Calculated properties

r2SCAN meta-GGA predicts that hexagonal La2O3 in No. 164 (+1.5% axial strain in the [1-100] direction) (remark: without LO-TO splitting) has a maximum zone-center phonon frequency (no LO-TO splitting) of 442 cm⁻¹. In the lab, unstrained La2O3 (P-3m1) shows a highest zone-centre phonon of 408 cm⁻¹ (single crystal, Raman spectroscopy).
WC predicts that Sr2Ca2SbBiO in I4mm has a computed band gap of 0.8 eV.